{"formula": "Br4HgPbTl2", "sg": "C2/m", "xc": "SevenNet-l3i5 (machine-learned potential)", "remark": "doubtful: it relaxed to a cell whose proportions differ from the given one's by over 8%; without LO-TO splitting", "highest zone-center phonon frequency [cm-1]": 109}
{"formula": "B1 NSc", "case": "biaxially strained by -0.5% in the (001) plane", "xc": "MACE-MPA-0 (machine-learned potential)", "remark": "without LO-TO splitting", "highest zone-center phonon frequency [cm-1]": 301, "observed": "NSc (Fm-3m): highest zone-centre phonon = 340.7 cm⁻¹ (film, spectroscopic ellipsometry)"}